compound & space group & case & functional & remark & result & experiment \\
\hline
In2SiTe & I-42d, no. 122 & - & HSE06+D3 & - & formation energy from the elements -0.07 eV per atom & - \\
NiVO3 & P-1 & - & r2SCAN+U & without LO-TO splitting & highest phonon wavenumber at q = 0 (without LO–TO splitting) 712 1/cm & - \\
InAs & Pnnm, no. 58 & - & r2SCAN+rVV10 & - & formation energy from the elements -0.29 eV per atom & InAs (F-43m): formation enthalpy -58.6 kJ/mol (298 K) \\
MgTi3N4 & R-3m, no. 166 & - & r²SCAN & - & ΔR between polarizations at 633 nm 39 points; average interband ε2 from 800 to 2500 nm 19.9; mean absorption cross section per unit volume of a small sphere in water at wavelengths from 700 to 1350 nm 14.2 μm² per μm³; mean absorption cross section per unit volume of a small sphere in water at wavelengths from 400 to 700 nm 18.8 μm² per μm³ & - \\
Sr9Bi3N2 & P-3m1, no. 164 & - & r2SCAN+rVV10 & - & formation energy from the elements -0.95 eV per atom & - \\
LiBa2In7 & P-4m2 & (101) surface & r2SCAN+rVV10 & - & surface energy 0.78 J/m² & - \\
PrMgGa & P-62m, no. 189 & gap: HSE06, wavelength: 248, period: 100, width: 30, height: 150 & PBEsol, with independent particles & - & film refractive index at 248 nm 1.35; thin-film extinction coefficient (k) at λ = 248 nm 2.44 & - \\
FePS & P21/c, no. 14 & - & a photodiode's simulation (drift-diffusion, with HSE06's gap and carriers and r2SCAN's spectrum) & for evenly absorbed light, since the calculation absorbs none & photodiode cut-off frequency 13.02 GHz; saturation current density J_sat 8653.3 A/cm² & - \\
PdAg2 & C2/m, no. 12 & - & phonons alone in r2SCAN, at 300 K & - & electron MFP at room temperature (r²SCAN, incl. SOC correction if any) 56.1 nm; phonon contribution to the electrical resistivity at room temperature at the r2SCAN level, with any spin-orbit coupling (SOC) correction included 2.03 uOhm cm & - \\
Rh3Ge5 & P21/c & - & r²SCAN & - & shear modulus G 70 GPa; modulus of elasticity in tension 181 GPa & - \\
SrZn5 & P6/mmm, no. 191 & - & phonons alone in r2SCAN, at 300 K & - & r2SCAN electron mean free path at room temperature 8.8 nm & - \\
Rb4Au7Sn2 & R-3m, no. 166 & - & r²SCAN & - & hyperbolic bandwidth 0.00 eV; CIELAB chroma 12; lightness in CIE L*a*b* colour space 68; a* (+ red, − green) -2; yellowness (b*) -12; minimum plasma energy over polarizations 2.14 eV & - \\
Cs2MnTe2 & Ibam, no. 72 & - & r²SCAN & - & formation energy from the elements -1.13 eV per atom & - \\
AuCu3-type YIn3 & Pm-3m, no. 221 & - & PBEsol & - & 300 K nanowire resistivity for a square cross section 8 nm on a side 27.4 uOhm cm & - \\
BaV4O9 & P2/c, no. 13 & - & Meep, on r2SCAN+U with the gap of HSE06 & - & wire-grid extinction ratio (ER) at λ = 365 nm 2.9 dB; wire-grid polarizer transmittance at 365 nm 87 % & - \\
Pt3Si4 & C2/m, no. 12 & - & r²SCAN & - & volume 16.0 A^3/atom & - \\
ThOTe & P4/nmm, no. 129 & - & HSE06 & - & volume 24.4 A^3/atom & volume 21.47 Å³/atom (diffraction) \\
Sr12Al14O33 & I-4, no. 82 & - & the Bethe-Salpeter equation (on r2SCAN's bands) & - & BSE binding energy of the lowest singlet exciton 0.627 eV; exciton singlet–triplet splitting 21.4 meV; energy of the first non-dark singlet exciton relative to the lowest singlet 0.000 meV & - \\
ZnBeSi2N4 & I-4 & - & HSE06 & - & formation energy from the elements -1.04 eV per atom & - \\
rhombohedral beta-CuSCN & - & - & HSE06 & - & calculated bandgap 3.31 eV & band gap 3.6 eV (beta, hexagonal (rhombohedral), powder, UV-visible absorption) \\
RbMg4As2P & P4/mmm, no. 123 & - & r2SCAN+rVV10 & - & calculated smallest direct gap 1.67 eV & - \\
Ba2Mg2CuP3 & P63/mmc, no. 194 & - & r2SCAN+rVV10 & - & B0 60 GPa & - \\
Lu4Ru7Ge6 & Im-3m & - & r²SCAN & - & density 10.92 g/cm3; decomposition energy (negative if stable) 6 meV/atom; E_coh 5.61 eV per atom; total density of states (TDOS) at EF 0.67 per eV per atom & - \\
Zn3InGaO6 & R3m, no. 160 & - & r²SCAN & - & net magnetic moment μ 0.00 Bohr magnetons per atom & - \\